Crystal & Symmetry & System & Functional & Remark & Result & expt. \\
\hline
ordered Ca0.5Sr0.5HfO3 & P4/mmm & at 3 gigapascals & TPSS & - & volume 13.6 Å³/atom & - \\
Hf2TiVO8 & Pm & +0.75% biaxial strain in the (010) plane & PET-OMat-S (machine-learned potential) & - & volume 18.9 Å³/atom & - \\
NiMn2 & P4/nmm & - & optB86b-vdW & - & ΔE_f 0.00 eV per atom & - \\
alpha-Ga2O3 & R-3c & -1.2% biaxial strain in the (0001) plane & PBEsol & - & calculated E_gap 2.87 eV & unstrained Ga2O3 (α, corundum, R-3c): band gap = 5.1 eV \\
GaN (gallium nitride) & P63/mmc & - & PBEsol & - & shear modulus (VRH average) 55.38 GPa; Young's modulus (Voigt–Reuss–Hill average) 153.3 GPa; energy relative to wurtzite 567.8 meV/atom; isotropic Poisson ratio (VRH) 0.384 & GaN (P63mc): shear modulus = 123 GPa (isotropic average of measured elastic constants), Young's modulus = 295 GPa (nanoindentation), Poisson's ratio = 0.18 (single crystal, 298 K) \\
AlNbTiC & P63mc & - & SCAN & - & DOS within ~0.4 eV of E_F 0.326 states/eV per atom & - \\
PbCsHBr2 & P4/mmm & - & PBE0 & - & calculated E_gap 1.19 eV & - \\
TaHfCSi & P4/mmm & - & PBE & - & DOS within ~0.2 eV of E_F 0.392 states/eV per atom; average band velocity magnitude at E_F 5.749 10⁵ m/s & - \\
ZnS (zinc sulfide) & P63mc & strained +3.38% in shear between [1-100] and [0001] & Stillinger-Weber (force field) & - & total energy per atom referenced to zero strain 1.503 meV/atom; shear stress τ 0.750 GPa & - \\
ordered ZnS0.5Se0.5 & P3m1 & biaxially strained by +1% in the (0001) plane, cell otherwise fixed & PBE & - & lowest q = 0 optical phonon frequency ν_opt (minus sign if imaginary) 61.60 cm^-1; average ε_∞ 6.537; zero-frequency electronic refractive index (directional average) 2.557 & - \\
Hf2Ti2TaN5 & Imm2 & - & PBEsol & - & DOS within ~0.2 eV of E_F 0.411 states/eV per atom & - \\
Cu (copper) & Fm-3m & - & PBE & - & volume 12.0 Å³/atom & volume = 11.81 Å³/atom (diffraction) \\
Ta3NbC4 & Pmm2 & +1% uniaxial strain along [001] & r2SCAN & - & calculated E_gap 0.00 eV & - \\
AuAlTe2 & R-3m & - & PET-MAD-S 1.6 (machine-learned potential) & - & ΔE_f -0.18 eV per atom & - \\
AlAuCa6 & C2/m & - & PET-OMAD-S (machine-learned potential) & - & volume 32.1 Å³/atom & - \\
Si2GeO6 & C2 & - & PBE & - & lattice constant a 8.808 Å; b-axis lattice constant 5.005 Å; c lattice constant 5.576 Å; D_calc 3.038 g/cc; mean nearest-neighbour distance 1.645 Å; cell angle beta (conventional cell) 90.68 deg & - \\
AlCuRu & F-43m & (111) biaxial strain, ε = -1.5% & RPBE & doubtful & average in-plane stress (tensile positive) -1.461 GPa & - \\
WSbF & P-6m2 & - & LAK & doubtful: it includes the strain energy of another functional's geometry & ΔE_f -0.15 eV per atom & - \\
VNbO4 & I41md & - & PBEsol & - & DOS within ~0.4 eV of E_F 0.406 states/eV per atom; electron spin polarization in an energy window around E_F 76.56 %; maximum local spin moment 1.621 μB & - \\
InSbS4 & Cmmm & at 4 gigapascals & PBEsol & - & volume 22.1 Å³/atom & - \\
Sn6S3Se2Te & P2/m & - & PBEsol & - & ΔE_f -0.39 eV per atom & - \\
α-aluminum & - & - & PBE+rVV10L & - & volume 16.4 Å³/atom & volume = 16.60 Å³/atom (diffraction) \\
NiSi (nickel monosilicide) & Pmmn & +0.5% axial strain in the [010] direction & PBEsol & - & DOS within ~0.2 eV of E_F 0.275 states/eV per atom; average band velocity magnitude at E_F 5.901 10⁵ m/s & - \\
ZrTi5C2N2 & C2 & - & PBEsol & - & ΔE_f -1.17 eV per atom & - \\
PbSiF6 (lead fluorosilicate) & R-3 & (10-10) biaxial strain, ε = +0.5% & LDA & - & c lattice constant 14.01 Å; D_calc 5.756 g/cc; mean nearest-neighbour distance 1.780 Å; minimum distance from Pb to its nearest neighbors 2.459 Å; maximum first-shell Pb–neighbour separation r_max 2.466 Å; ε_⊥ (normal to the (10-10) plane) -0.459 % & - \\
half-Heusler SnPtTh & - & - & AM05 & - & ΔE_f -1.05 eV per atom & - \\
ordered Si0.5Ge0.5 & P3m1 & (10-10) biaxial strain, ε = -1% & GW (G₀W₀@LDA) & - & calculated direct gap E_g,dir 1.198 eV & - \\
GaB2N2P & P3m1 & at 5 gigapascals & TASK & - & m_h* (harmonic average over directions) 0.320 m_e & - \\
Pb2TiZrO6 & P4/mmm & - & PBE & - & ΔE_f -2.35 eV per atom & - \\
Ge9SnSi2 & Cm & +3% axial strain in the [010] direction & r2SCAN & - & total energy per atom referenced to zero strain 7.971 meV/atom; uniaxial tensile stress (negative in compression) 3.770 GPa & - \\
CoNiSe2 & P-3m1 & at 2.5 GPa & PBEsol & - & DOS within ~0.2 eV of E_F 0.831 states/eV per atom; average band velocity magnitude at E_F 3.322 10⁵ m/s & - \\
LaScY2O6 & R3 & - & SevenNet-0+D3(BJ) (machine-learned potential) & - & lowest q = 0 optical phonon frequency ν_opt (minus sign if imaginary) 124.3 cm^-1 & - \\